{"formula": "Hf₂Ta₅NbC₆", "sg": "R3m, #160", "case": "well-separated dopants", "xc": "HSE06", "N(E) within ~0.4 eV of EF [states/eV per atom]": 0.322}
{"formula": "Ti4TaGe3", "sg": "C2/c", "xc": "LDA", "N(E) within ~0.4 eV of EF [states/eV per atom]": 0.872}
{"formula": "ZrV4W", "sg": "F-43m", "xc": "PBEsol", "N(E) within ~0.4 eV of EF [states/eV per atom]": 1.258}
{"formula": "inverse trirutile WV₂O₆", "xc": "vdW-DF-cx", "N(E) within ~0.4 eV of EF [states/eV per atom]": 0.511, "spin polarisation in the vicinity of the Fermi level [%]": 77.05, "maximum local spin moment [Bohr magnetons]": 1.661, "experiment": "ordered moment 0.9 μB (for V, neutron powder diffraction)"}
{"formula": "TaRu₃B", "sg": "Pm-3m, #221", "case": "Ru(B)× defect, 40-site supercell", "xc": "HSE06", "N(E) within ~0.4 eV of EF [states/eV per atom]": 0.302}
{"formula": "Nb₈V", "sg": "I4/mmm, #139", "case": "Vac(Nb)× defect (14-fold site), 27-site supercell", "xc": "HSEsol", "N(E) within ~0.4 eV of EF [states/eV per atom]": 1.123}
{"formula": "Sc₂HfZn₆", "sg": "P6/mmm, #191", "case": "V(Zn)× defect, 27-site supercell", "xc": "AM05", "N(E) within ~0.4 eV of EF [states/eV per atom]": 0.727}
{"formula": "TaRu₂Rh", "sg": "P4/mmm, #123", "xc": "rev-vdW-DF2", "N(E) within ~0.4 eV of EF [states/eV per atom]": 0.957}
{"formula": "NbMoS₂Se₂", "sg": "Pm, #6", "xc": "r2SCAN", "N(E) within ~0.4 eV of EF [states/eV per atom]": 0.346}
{"formula": "Sc₆PtTe₂", "sg": "P31m, #157", "xc": "optB88-vdW", "N(E) within ~0.4 eV of EF [states/eV per atom]": 1.119}
{"formula": "Ti3Nb2Al2C3", "sg": "R-3m", "case": "neutral C vacancy (next to 3 Nb and 3 Ti), 40-atom cell", "xc": "r2SCAN", "N(E) within ~0.4 eV of EF [states/eV per atom]": 0.385}
{"formula": "wolframite-type FeMoO4", "sg": "P2/c", "xc": "LDA", "N(E) within ~0.4 eV of EF [states/eV per atom]": 0.511, "spin polarisation in the vicinity of the Fermi level [%]": -98.29, "maximum local spin moment [Bohr magnetons]": 3.744}
{"formula": "V₆WGe", "sg": "Pm-3, #200", "case": "Zr(W) defect, 1/4 substitution", "xc": "r2SCAN", "N(E) within ~0.4 eV of EF [states/eV per atom]": 0.908}
{"formula": "Rh₄CuZnGa₂", "sg": "P4/mmm, #123", "case": "Pb(Ga) defect (site 2 of 2), 1/8 substitution", "xc": "r2SCAN", "N(E) within ~0.4 eV of EF [states/eV per atom]": 0.557}
{"formula": "Hf₂Zr₄Nb₂CN₇", "sg": "Cm, #8", "case": "well-separated dopants", "xc": "r2SCAN+D3(BJ)-ATM", "N(E) within ~0.4 eV of EF [states/eV per atom]": 0.343, "pair interaction energy E_int (negative values indicate attraction) [eV]": -0.036}
{"formula": "MnFe₄PdNi₄", "sg": "P4mm, #99", "case": "Pt(Fe) defect (site 2 of 4), 12.5% Pt substitution", "xc": "optB88-vdW", "N(E) within ~0.4 eV of EF [states/eV per atom]": 0.935, "spin polarisation in the vicinity of the Fermi level [%]": -32.16, "M_tot per cell [Bohr magnetons]": 31.21, "maximum local spin moment [Bohr magnetons]": 3.165}
{"formula": "Pd₂Au", "sg": "I4/mmm, #139", "case": "Cd(Au) defect, 1/9 substitution", "xc": "r2SCAN", "N(E) within ~0.4 eV of EF [states/eV per atom]": 1.068}
{"formula": "BaGe3", "sg": "I4/mmm", "xc": "r2SCAN", "N(E) within ~0.4 eV of EF [states/eV per atom]": 0.396}
{"formula": "D0c Pt₃Al", "case": "Ni(Al) defect, 1/8 substitution", "xc": "r2SCAN", "remark": "doubtful: the cell's symmetry or starting geometry may have kept it from a lower structure", "N(E) within ~0.4 eV of EF [states/eV per atom]": 0.772}
{"formula": "Ca3Mg2Al7", "sg": "C2/m", "case": "Hg substituting for Al (6-fold site), 1 in 21", "xc": "HSE06", "N(E) within ~0.4 eV of EF [states/eV per atom]": 0.360}
{"formula": "ditantalum nitride", "sg": "P-31m, #162", "xc": "LDA", "N(E) within ~0.4 eV of EF [states/eV per atom]": 0.385}
{"formula": "NiV₂S₄", "sg": "P-1, #2", "case": "Ti(V) defect, 1/10 substitution", "xc": "r2SCAN+SOC", "N(E) within ~0.4 eV of EF [states/eV per atom]": 0.676}
{"formula": "Hf₄InC₂Te", "sg": "Amm2, #38", "xc": "N12", "N(E) within ~0.4 eV of EF [states/eV per atom]": 0.255}
{"formula": "La₂Ag₃Zn₄In", "sg": "P-4m2, #115", "case": "V(Ag)× defect (4-fold site), 30-site supercell", "xc": "BLYP", "N(E) within ~0.4 eV of EF [states/eV per atom]": 0.722}
{"formula": "MnFeCo₂", "sg": "P4/mmm, #123", "xc": "PBEsol", "N(E) within ~0.4 eV of EF [states/eV per atom]": 0.683, "spin polarisation in the vicinity of the Fermi level [%]": 33.01, "Hill-averaged shear modulus GH [GPa]": 118.1, "polycrystalline Young's modulus (Hill) [GPa]": 300.5, "elastic constant C11 [GPa]": 393.3, "elastic constant C12 [GPa]": 106.1}
{"formula": "Pt₃Cu₂Al₁₀", "sg": "C2/m, #12", "case": "V(Cu)× defect, 45-site supercell", "xc": "SOGGA", "N(E) within ~0.4 eV of EF [states/eV per atom]": 0.359}
{"formula": "RbAmCO5", "sg": "P63/mmc", "xc": "PBEsol+U", "remark": "doubtful", "N(E) within ~0.4 eV of EF [states/eV per atom]": 0.034, "spin polarisation in the vicinity of the Fermi level [%]": 100}
{"formula": "La9In3N2", "sg": "P-3m1", "case": "O substituting for N, 1 in 4", "xc": "r2SCAN", "N(E) within ~0.4 eV of EF [states/eV per atom]": 0.823}
{"formula": "Y2BiO2", "sg": "I4/mmm", "case": "Hf substituting for Y, 25% Hf", "xc": "HISS", "remark": "doubtful: the average over energy may be far from the value at the Fermi level itself, and can even change the other way", "N(E) within ~0.4 eV of EF [states/eV per atom]": 0.142}
{"formula": "Mg3IrCu2", "sg": "P-3m1", "xc": "HSEsol", "N(E) within ~0.4 eV of EF [states/eV per atom]": 0.256}
{"formula": "In₄BiSb₃", "sg": "I4mm, #107", "xc": "r2SCAN", "remark": "doubtful: it relaxed to a cell whose proportions differ from the given one's by over 8%", "N(E) within ~0.4 eV of EF [states/eV per atom]": 0.330, "mixing energy relative to InBi and InSb in the P4/nmm structure [meV per atom]": 1.018}
{"formula": "TiIr2In", "sg": "P4/mmm", "case": "neutral Ti-on-Ir antisite, 32-atom cell", "xc": "r2SCAN+D3(BJ)", "N(E) within ~0.4 eV of EF [states/eV per atom]": 0.474}